With r²SCAN+rVV10, we obtain for triclinic Li2Mg(CO3)2 (space group P-1) a volume of 9 Å³ per atom.
With r²SCAN, we obtain for Ti4Mn3Fe5 (space group P-3m1) a volume of 13 Å³ per atom.
With r²SCAN+rVV10, we obtain for tetragonal HoBi2O4Br (space group P4/mmm) a volume of 17 Å³ per atom. When it is measured, the volume is 17.10 Å³/atom (diffraction).
With r²SCAN, we obtain for Zr2Ti6Ta (space group P3m1) a volume of 19 Å³ per atom.
With r²SCAN, we obtain for monoclinic VO(AsO4) (vanadyl arsenate) (space group Cc) (nonmagnetic calculation) a volume of 13 Å³ per atom. In the lab, VO(AsO4) (P21/c) shows a volume of 11.92 Å³/atom (298 K, diffraction).
Calculations on rhombohedral CsYV2O7 (space group R3m) with r²SCAN yield a volume of 20 Å³ per atom.
With HSE, we obtain for orthorhombic RaAgSeF (space group Cmme) a volume of 26 Å³ per atom.
Calculations on Mn5Co3Sb4 (space group P-42m) with r²SCAN yield a volume of 17 Å³ per atom.
Calculations on Tl4GeTe3 (space group I4/mcm) with r²SCAN+rVV10 yield a volume of 30 Å³ per atom.
Calculations on CaEuS2 (space group P4/mmm) with r²SCAN yield a volume of 24 Å³ per atom.
With r²SCAN+rVV10, we obtain for tetragonal LaIrI (space group P4/nmm) a volume of 29 Å³ per atom.
With GGA-PBE, we obtain for monoclinic Sr(IO3)2 (strontium iodate) (space group C2/c) a volume of 18 Å³ per atom. Measurements on Sr(IO3)2 (P-1) find a volume of 16.06 Å³/atom (296 K, diffraction).
Calculations on Si6BiAs3 (space group P-3m1) with r²SCAN+rVV10 yield a volume of 23 Å³ per atom.
With r²SCAN, we obtain for monoclinic K2CoCl4 (potassium tetrachlorocobaltate) (space group P21/m) a volume of 29 Å³ per atom. Experimentally, K2CoCl4 (P21/c) has a volume of 28.35 Å³/atom (diffraction).
With r²SCAN+rVV10, we obtain for NaLaBe4N4 (space group I4/mcm) a volume of 11 Å³ per atom.
Calculations on tetragonal AcIr2P2 (space group P4/nmm) with r²SCAN yield a volume of 18 Å³ per atom.
Calculations on cubic Li3NiAs2 (space group Pn-3m) with GGA-PBE yield a volume of 16 Å³ per atom.
Calculations on Bi2MgI2 (space group R-3m) with r²SCAN+rVV10 yield a volume of 37 Å³ per atom.
Calculations on MnFe4F15 (space group C2) with r²SCAN+U yield a volume of 13 Å³ per atom.
Calculations on BaYCuTe3 (space group Cmcm) with HSE yield a volume of 31 Å³ per atom. Experimentally, it has a volume of 30.44 Å³/atom (diffraction).
Calculations on monoclinic Na3ScIr2O9 (space group C2/c) with r²SCAN yield a volume of 11 Å³ per atom.
With r²SCAN+U, we obtain for triclinic FeZrF6 (space group P-1) a volume of 15 Å³ per atom.
With r²SCAN, we obtain for tetragonal YScCu2Sn (space group P42/mnm) (nonmagnetic calculation) a volume of 19 Å³ per atom.
Calculations on K2Pb2O3 (space group I213) with GGA-PBE yield a volume of 23 Å³ per atom. Experiment gives it a volume of 21.31 Å³/atom (diffraction).
With GGA-PBE, we obtain for CaC2 (space group Pa-3) a volume of 17 Å³ per atom. As measured, CaC2 (P-1) has a volume of 16.32 Å³/atom (diffraction).
Calculations on trigonal LiTl2ScF6 (space group P-3m1) with r²SCAN yield a volume of 16 Å³ per atom.
With r²SCAN+D4, we obtain for PO2Cl3 (space group P-1) a volume of 22 Å³ per atom.
With r²SCAN, we obtain for Mn5O8 (space group C2/m) a volume of 10 Å³ per atom. As measured, Mn5O8 (C2/m) has a volume of 10.42 Å³/atom (diffraction).
Calculations on rhombohedral VReF6 (space group R-3) with r²SCAN+U+rVV10 yield a volume of 13 Å³ per atom.
With r²SCAN+rVV10, we obtain for trigonal GdSiCl (space group P-3m1) a volume of 23 Å³ per atom.
With r²SCAN, we obtain for monoclinic MgAu(CN)3 (space group P21/m) a volume of 16 Å³ per atom.
With r²SCAN+rVV10, we obtain for TiTe2 (space group P63/mmc) (no spin) a volume of 27 Å³ per atom. Measurements on TiTe2 (P-3m1) find a volume of 26.76 Å³/atom (diffraction).